Computed values

With DFT (r2SCAN), we obtain for wurtzite GaN (P63mc) a total magnetic moment per atom of 0.00 μ_B/atom.
Calculations on BaIr$_2$Ge$_2$ (I4/mmm) with r2SCAN+rVV10 yield a mass per unit volume of 10.60 g cm⁻³, a cohesive energy (E$_{coh}$) of 5.80 eV atom⁻¹ and a D(E$_F$) of 0.201 per eV per atom.
With r2SCAN+rVV10, we obtain for ω-tungsten diboride a mass per unit volume of 12.49 g cm⁻³, an energy above the lowest-energy combination of other phases of 36 meV atom⁻¹, a cohesive energy (E$_{coh}$) of 7.31 eV atom⁻¹ and a D(E$_F$) of 0.23 per eV per atom. Experiment gives WB2 (hexagonal) a density of 12.75 g/cm³.
Calculations on La$_3$PbO (Pm-3m) with r2SCAN+rVV10 yield a calculated band gap E$_g$ of 0.00 eV.
Calculations on Ca$_2$MgIr$_2$(112) surface (Immm) with DFT (r2SCAN) yield a specific surface energy of 1.03 J/m2.
With DFT (r2SCAN), we obtain for Zn$_{16}$S$_{15}$I (I-43m) (without spin polarization) a mass per unit volume of 4.21 g cm⁻³, a cohesive energy (E$_{coh}$) of 3.04 eV atom⁻¹ and a D(E$_F$) of 0.102 per eV per atom.
Calculations on ScAu$_2$In (Fm-3m) with DFT (PBEsol) yield a ΔE$_f$ of -0.67 eV atom⁻¹.
With r2SCAN+rVV10, we obtain for L21 Cu$_2$ZrAl a bulk modulus B of 145 GPa.
With r2SCAN+rVV10, we obtain for AlB2-type tantalum diboride(11-22) surface a work function of 4.37 eV. Experiment gives TaB2 (P6/mmm) a work function of 4.09 eV (298 K).
With r2SCAN+rVV10, we obtain for ScIn$_3$ (I4/mmm) a mass per unit volume of 7.16 g cm⁻³, an energy above the lowest-energy combination of other phases of 35 meV atom⁻¹, a cohesive energy (E$_{coh}$) of 3.42 eV atom⁻¹ and a D(E$_F$) of 0.52 per eV per atom.
With DFT (r2SCAN), we obtain for Heusler LiNi$_2$Ge a mass per unit volume of 7.38 g cm⁻³, an energy above the lowest-energy combination of other phases of 6 meV atom⁻¹, a cohesive energy (E$_{coh}$) of 4.01 eV atom⁻¹ and a D(E$_F$) of 0.59 per eV per atom.
With DFT (r2SCAN), we obtain for wolframite-type scandium orthotantalate a total magnetic moment per atom of 0.00 μ_B/atom.
With r2SCAN+rVV10, we obtain for Sr$_2$CuO$_2$I (R-3m) a ΔE$_f$ of -2.16 eV atom⁻¹.
With DFT (PBEsol), we obtain for Ga27BiAs26 (F-43m) a total magnetic moment per atom of 0.00 μ_B/atom.
Calculations on Ba$_2$CuO$_2$I(10-14) surface (R-3m) with r2SCAN+rVV10 yield a valence band maximum below the vacuum level of 3.86 eV.
With DFT (r2SCAN), we obtain for NbSi31 (I-43m) (remark: the magnetic order is undecided) a total magnetic moment per atom of 0.03 μ_B/atom.
With r2SCAN+rVV10, we obtain for LiSn$_3$(103) surface (I4/mmm) a specific surface energy of 0.48 J/m2.
With DFT (r2SCAN), we obtain for rock-salt CaS (Fm-3m) a V/N of 23.1 Å³/atom. Experimentally, CaS (Fm-3m) has a volume of 23.03 Å³/atom (diffraction).
With r2SCAN+rVV10, we obtain for SrIr$_2$Ge$_2$ (I4/mmm) a V/N of 18.8 Å³/atom.
Calculations on Ga27As26S (F-43m) with DFT (r2SCAN) yield a mass per unit volume of 5.20 g cm⁻³, an energy above the lowest-energy combination of other phases of 23 meV atom⁻¹, a cohesive energy (E$_{coh}$) of 3.30 eV atom⁻¹ and a D(E$_F$) of 0.08 per eV per atom.
Calculations on a neutral O vacancy in BaTa2O6 (P-31m) (O-rich) with DFT (r2SCAN) yield a defect formation energy of 6.20 eV.
With hybrid DFT (HSE06), we obtain for Sr2CuO2Br (R-3m) a calculated direct gap E$_g$^dir of 4.23 eV.
Calculations on YGeBr (P-3m1) with r2SCAN+D4 yield a mass per unit volume of 5.00 g cm⁻³ and a D(E$_F$) of 0.27 per eV per atom.
With DFT (r2SCAN), we obtain for wurtzite aluminium nitride (P6$_3$mc) a total magnetic moment per atom of 0.00 μ_B/atom.
With r2SCAN+rVV10, we obtain for SrAlGeH(11-20) surface (P3m1) a specific surface energy of 1.10 J/m2.
With r2SCAN+rVV10, we obtain for D022-ScAl3 (I4/mmm) a V/N of 17.5 Å³/atom.
With hybrid DFT (HSE06), we obtain for Na$_7$Lu$_8$PtS$_{16}$ (P1) a calculated band gap E$_g$ of 1.65 eV.
With DFT (r2SCAN), we obtain for Ga$_{27}$As$_{26}$P (F-43m) a mass per unit volume of 5.24 g cm⁻³, an energy above the lowest-energy combination of other phases of 1 meV atom⁻¹ and a cohesive energy (E$_{coh}$) of 3.32 eV atom⁻¹.
Calculations on ZrIn$_3$ (I4/mmm) with r2SCAN+rVV10 yield a shear modulus of 57 GPa and a Young's modulus (Y) of 141 GPa.
With the study of a defect (r2SCAN, against HSE06's band edges), we obtain for F in an interstitial position in zinc-blende indium monophosphide (F-43m) a formation energy of the defect with the Fermi level at mid-gap, under growth conditions that favour it of 1.02 eV.
Calculations on the (111) surface of LiRhIn2 (Fm-3m) with DFT (r2SCAN) yield a specific surface energy of 0.91 J/m2.
With DFT (r2SCAN), we obtain for Mg$_{26}$MnO$_{27}$ (Fm-3m) a mass per unit volume of 3.70 g cm⁻³, an energy above the lowest-energy combination of other phases of 6 meV atom⁻¹ and a cohesive energy (E$_{coh}$) of 5.24 eV atom⁻¹.